| Crystal | Symmetry | Method | Remark | Volume [Å³/atom] | observed |
|---|---|---|---|---|---|
| FeSi-type AuBe | - | PET-OMAD-S (machine-learned potential) | - | 12.6 | volume 12.71 Å³/atom (diffraction) |
| ZnSe | - | WC | - | 22.3 | volume 22.76 Å³/atom (diffraction) |
| SrAgCuSi | R3m, rhombohedral | PET-MAD-S 1.6 (machine-learned potential) | - | 21.4 | - |
| Al2MnCu | P4/mmm, tetragonal | PBEsol | - | 12.7 | - |
| TiGeCSi | P3m1 | PBEsol | - | 15.7 | - |
| ThHfPd6 | P6_3/mmc, hexagonal | r2SCAN | - | 17.2 | - |
| TaNbC | P3m1, trigonal | PBE | - | 14.0 | - |
| Hf3ZrMoWN6 | R3 | PBEsol | - | 11.1 | - |
| orthorhombic PtSi | Pnma | SevenNet-0 (machine-learned potential) | - | 15.4 | volume 14.79 Å³/atom (diffraction) |
| SiS2-type BeCl2 | - | r2SCAN+D3(BJ) | - | 21.6 | volume 22.58 Å³/atom (diffraction) |
| ordered HfGe0.5Si0.5O4 | C2/m, monoclinic | r2SCAN | - | 10.5 | - |
| vacancy-ordered double perovskite Rb2TiCl6 | Fm-3m, cubic | PBE | - | 29.9 | volume 27.13 Å³/atom (diffraction) |
| polar orthorhombic ZrO2 | - | rigid-ion Morse (force field) | - | 11.4 | volume 11.28 Å³/atom (diffraction) |
| Cu3VSeS3 | R3m, rhombohedral | LDA | - | 18.6 | - |
| ScBS3 | R-3c | r2SCAN | - | 19.2 | - |
| ordered Sc0.4In0.4Al0.2N | Imm2, orthorhombic | SevenNet-l3i5 (machine-learned potential) | - | 11.7 | - |
| hexagonal FeGe | - | PBEsol | - | 13.9 | FeGe (P213): volume 12.89 Å³/atom (diffraction) |
| Hg4TeSO8 | P2, monoclinic | r2SCAN+D3(BJ) | - | 17.8 | - |
| ordered In0.5Al0.5P0.75As0.25 | Cmm2, orthorhombic | PBE | - | 24.1 | - |
| 2H-TaS2 | P6_3/mmc, hexagonal | PBE+D3(BJ) | - | 18.9 | volume 19.18 Å³/atom (diffraction) |
| Ga2Al5PAs6 | Cm | PET-OMAD-S (machine-learned potential) | - | 22.5 | - |
| InAl2P2As | Imm2, orthorhombic | PBEsol | - | 22.7 | - |
| SnTi3O8 | P3m1, trigonal | MACE-MPA-0+D3(BJ) (machine-learned potential) | - | 25.9 | - |
| Ba2TiSnO6 | Fm-3m, cubic | SevenNet-l3i5+D3(BJ) (machine-learned potential) | - | 13.6 | - |
| ordered In1.5Ga0.5O3 | R3, rhombohedral | PBE | - | 12.4 | - |
| hexagonal La2O2S | - | SevenNet-l3i5+D3(BJ) (machine-learned potential) | - | 19.5 | volume 19.70 Å³/atom (diffraction) |
| Hf3CoNiSi3 | Cmc2_1, orthorhombic | PBEsol | - | 14.8 | - |
| ScVAs2Br2 | Pm | MACE-MPA-0+D3(BJ) (machine-learned potential) | - | 23.5 | - |
| NiAl | Pmmn, orthorhombic | PBE | - | 12.6 | NiAl (Pm-3m): volume 11.96 Å³/atom (diffraction) |
| ordered Sc0.8In0.2N | I4/m, tetragonal | PET-OMAD-S (machine-learned potential) | - | 11.4 | - |
| ZrSi2GeO8 | P2/m, monoclinic | rigid-ion Morse (force field) | - | 9.7 | - |
| Ag2CuAl2 | Immm | EAM (force field) | doubtful: it relaxed to a cell whose proportions differ from the given one's by over 8% | 15.9 | - |